DFT results

r2SCAN+U (on a learned potential's structures, which DFT didn't relax again where its forces were small, with any size correction from that potential's own relaxations) predicts that Al3 Ca8 Fe5 O20 (No. 1) (remark: here with no correction for the supercell's size) has a diffusion barrier of oxygen vacancies along the easiest route of 0.74 eV. HSE06 gives NdCrO4 (I41/amd) (remark: 4f moments left out) a maximum local moment m_max of 0.75 Bohr magnetons, a μ_0M_s of 0.00 T and a min(E_non-FM) − E_FM of -16 meV per magnetic atom. When it is measured, the ordered moment is 0.66 μB (for Cr, at 2 K, by neutron diffraction, on a powder). r2SCAN+rVV10 gives Ag3 Se8 Sn4 (No. 12) a volume per atom of 23.9 A^3/atom. r²SCAN predicts that Va_{Pb} (q = 0) in O17 Pb15 Ti1 (No. 25) (Pb-rich growth conditions) has an energy of formation of 4.14 eV. r2SCAN+U predicts that O13 P3 W2 (No. 14) has a shear modulus of elasticity of 21 GPa and a Young's modulus of 55 GPa. r²SCAN predicts that Ta2 Te1 (No. 11) has a magnetization M of 0.00 μB per atom. r²SCAN predicts that a dilute Ga dopant in rock-salt TiN has a ΔH_sol(Ga on Ti site) of 1.47 eV, a solution energy of Ga on the Ti site at saturation of 1.75 eV, a Ga_Ti defect relaxation volume ΔV_rel of 0.4 Å^3 and an E_b(Ga_Ti–vacancy) of -0.01 eV. r²SCAN gives Cr1 Mo2 (No. 63) a shear modulus of elasticity of 118 GPa and a Young's modulus of 299 GPa. HSE06 predicts that Ba2 S3 Zn1 (No. 62) has a computed E_g^dir of 2.94 eV and a computed SOC-corrected band gap of 2.91 eV. In the lab, Ba2 S3 Zn1 (Pnma) shows a band gap of 3.18 eV (powder, optical absorption spectrum). r²SCAN gives Al1 Tc3 W2 (No. 123) a volume per atom of 14.8 A^3/atom. r2SCAN+rVV10 predicts that the (100) facet of Ag2 Ge1 S2 Se1 (No. 36) (atoms: as cut) has a semilocal IP of 5.04 eV and an E_vac − E_CBM (semilocal DFT) of 4.14 eV. r2SCAN+rVV10 predicts that Cu1 La3 Si2 (No. 62) (spin polarisation off) has an enthalpy of formation of -0.63 eV atom⁻¹.